Calculations on the silver aluminum chromium selenide AgAlCr$_{4}$Se$_{8}$ (space group F$\bar{4}$3m) with DFT (r2SCAN) yield a volumetric mass density of 5.38 g/cm3, a decomposition energy ΔE$_{d}$ (compound minus competing phases) of -15 meV per atom and a cohesive energy per atom of 3.72 eV/atom.
Calculations on the (101) surface plane of copper gallium telluride Cu$_{3}$GaTe$_{4}$ (space group I$\bar{4}$2m) with r²SCAN+rVV10 yield an E$_{surf}$ of 0.6 J m-2.
With r²SCAN+rVV10, we obtain for Bi2 Br1 S4 Sc1 (space group Pnma) a magnetic moment of 0.0 μB per atom.
Calculations on the nickel platinum boride Ni$_{3}$Pt$_{2}$B$_{2}$ (space group C2/m) with DFT (r2SCAN) yield a G of 72 GPa and a Young's modulus (Y) of 197 GPa.
Calculations on CaCu5-type SrPt$_{5}$ with r²SCAN+rVV10 yield a formation energy from the elements of -0.6 eV/atom.
Calculations on Ni3Bi2Se2 (space group C2/m) with r²SCAN+rVV10 yield an average volume per atom of 19 Å^3/atom. As measured, Ni3Bi2Se2 (C2/m) has a volume of 19.37 Å³/atom (diffraction).
With QSGW with the vertex, we obtain for Cd4 S3 Se1 (space group Pmn2$_{1}$) a bandgap E$_{g}$ (QSGW + vertex) of 2.55 eV and a minimum vertical gap E$_{g}$,dir at the vertex-corrected QSGW level of 2.55 eV.
With r²SCAN, for the best-conducting or the mean polarisation, we obtain for the barium scandium oxide Ba$_{2}$ScO$_{4}$ (space group I4/mmm) (remark: above a zero of ε1 at 0.83 eV that is too damped to count) an E$_{pl}$ of the lowest plasmon mode (best-conducting or average polarization) of 2.12 eV.